DFT results

| compound | case | functional | calculated E$_g$^dir [eV] | experiment |
|---|---|---|---|---|
| cubic strontium titanate | -4.5% biaxial strain in the (111) plane, other dimensions held | PBE | 2.085 | unstrained SrTiO3 (perovskite, Pm-3m): smallest direct gap 3.75 eV (ellipsometry) |